DFT results

Formula & Space group & System & Method & Remark & Volume [Å³ per atom] & measured \\
\hline
AlB3N4 & C2/m & +1% biaxial strain in the (001) plane & rVV10 & - & 9.5 & - \\
rutile SnO2 & P42/mnm & - & PBEsol+U & - & 12.2 & volume = 11.91 Å³/atom (diffraction) \\
cubic Cu$_{7}$Ni & Fm$\bar{3}$m & -0.8% (001) biaxial strain & GFN1-xTB (tight binding) & - & 13.6 & - \\
InN & P-6m2 & - & r2SCAN+D4 & - & 13.0 & InN (P63mc): volume = 15.39 Å³/atom (diffraction) \\
SnSiO4 & P21 & +1.6% biaxial strain in the (100) plane & rigid-ion Morse (force field) & - & 19.4 & - \\
cubic GdAuSn & F$\bar{4}$3m & - & MACE-MPA-0 (machine-learned potential) & - & 26.1 & - \\
trigonal In$_{4}$Se$_{3}$S & P3m1 & - & r2SCAN+D3(BJ) & - & 28.5 & - \\
HfSi & Cmmm & - & PET-MAD-S 1.6 (machine-learned potential) & doubtful: it relaxed to a cell whose proportions differ from the given one's by over 8% & 17.5 & HfSi (Pnma): volume = 16.97 Å³/atom (diffraction) \\
InGa3O6 & Cm & +3.6% biaxial strain in the (100) plane & CHGNet 0.3.0 (machine-learned potential) & - & 11.6 & - \\
Hf2ZrTiO8 & Pm & -2.4% biaxial strain in the (001) plane & PET-MAD-S 1.6 (machine-learned potential) & - & 11.0 & - \\
tetragonal Cr$_{2}$MoO$_{9}$ & P4/mmm & - & DFT (LDA) & - & 12.0 & - \\
trigonal YScGa$_{2}$O$_{6}$ & P$\bar{3}$m1 & +1.5% (10$\bar{1}$0) biaxial strain & DFT (r2SCAN) & - & 11.9 & - \\
tetragonal Hf$_{3}$SnO$_{8}$ & P$\bar{4}$m2 & - & DFT (PBE) & - & 11.6 & - \\
chalcopyrite lithium gallium telluride & I$\bar{4}$2d & - & PET-OMat-S (machine-learned potential) & - & 30.8 & - \\
orthorhombic SnSiS$_{2}$F$_{2}$ & Pmn2$_{1}$ & - & rev-vdW-DF2 & - & 20.5 & - \\
orthorhombic dinickel silicide & Pnma & - & MACE-MPA-0 (machine-learned potential) & - & 11.0 & volume = 10.92 Å³/atom (diffraction) \\
monoclinic YGaAlN$_{3}$ & Cm & -1.5% [100] uniaxial strain & MACE-MPA-0 (machine-learned potential) & - & 13.0 & - \\
monoclinic GaY$_{5}$N$_{6}$ & Cm & - & DFT (PBE) & - & 16.5 & - \\
rhombohedral ScGaO$_{3}$ & R3c & - & SevenNet-0 (machine-learned potential) & - & 11.0 & - \\
trigonal Cd$_{3}$PBi & P3m1 & P = 2 GPa & revPBE+D3(BJ) & - & 23.4 & - \\
TiMnSi2 & P21 & +1% uniaxial strain along [001] & DFT (PBEsol) & - & 12.9 & - \\
trigonal SnSi$_{3}$C$_{4}$ & P3m1 & +3% (0001) biaxial strain & DFT (PBEsol) & - & 12.3 & - \\
trigonal CSi$_{3}$ & P3m1 & +0.5% [0001] uniaxial strain & PET-OMAD-S (machine-learned potential) & - & 14.5 & - \\
monoclinic CSi$_{7}$ & Cm & -1.5% (001) biaxial strain & PET-OMat-S (machine-learned potential) & - & 17.2 & - \\
trigonal GaAlNP & P3m1 & -1% (0001) biaxial strain & PET-OMat-S+D3(BJ) (machine-learned potential) & - & 14.7 & - \\
KBiTi2O6 & P4/mmm & at 2.5 GPa & DFT (r2SCAN) & - & 11.7 & - \\
cubic aluminum nitride & Fm$\bar{3}$m & -0.8% (111) biaxial strain & PBE+D4 & - & 8.1 & unstrained AlN (P63mc): volume = 10.43 Å³/atom (diffraction) \\
orthorhombic RhCo$_{3}$ & Cmmm & - & DFT (PBE) & - & 11.9 & - \\
monoclinic LaLuF$_{6}$ & P2/m & - & LAK & - & 15.7 & - \\
rhombohedral Pb$_{2}$CGe & R3m & - & DFT (PBE) & - & 26.2 & - \\
tetragonal CaPbTi$_{2}$O$_{6}$ & P4mm & -1.2% [110] uniaxial strain & DFT (LDA) & - & 11.6 & - \\
spinel CdIn2O4 & Fd-3m & - & DFT (LDA) & - & 13.7 & volume = 13.75 Å³/atom (diffraction) \\